Simulation summary

HgGeF₆ (space group R3̄) by r²SCANh+SOC -> calculated direct gap E_g,dir 4.368 eV
Al₂GaN₃ (space group Immm) by DFT-PBEsol -> calculated direct gap E_g,dir 2.757 eV; vs observed: Al2GaN3 (alloy, P63mc): band gap = 4.87 eV (film, optical transmittance and reflectance)
WYN₃ (space group Pm) by DFT-HSE06 -> calculated direct gap E_g,dir 1.503 eV
Al₂GaP₂As (space group I4̄m2) by M08-HX -> calculated direct gap E_g,dir 4.647 eV
HfHgF₆ (space group Fm3̄m) by DFT-HSE06 -> calculated direct gap E_g,dir 6.508 eV
zirconium(IV) nitride (Zr₃N₄) (space group R3̄m) by DD-RSH-CAM -> calculated direct gap E_g,dir 2.125 eV; vs observed: Zr3N4 (cubic (c-Zr3N4), I-43d): band gap = 1.6 eV
CdSnBr6 (space group R-3) by DD-r²SCANH -> calculated direct gap E_g,dir 2.632 eV
silver selenide (Ag₂Se) (space group Pnma) by r²SCANh (remark: doubtful) -> calculated direct gap E_g,dir 0.476 eV; vs observed: Ag2Se (P212121): band gap = 0.15 eV
C2Br4S2 (space group P21/c), on the lattice of C2Cl4S2 by ωB97X -> calculated direct gap E_g,dir 8.616 eV
lutetium niobate (LuNbO₄) (space group C2/m), lattice fixed to that of GaNbO₄ by DFT-PBEsol -> calculated direct gap E_g,dir 3.552 eV
Cu₂MgSiSe₄ (space group Pmn2₁), uniaxial strain ε = +1.2% along [010] by DFT-r2SCAN -> calculated direct gap E_g,dir 1.316 eV
NbTaCs₂O₆ (space group R3m) by DFT (LDA) -> calculated direct gap E_g,dir 2.740 eV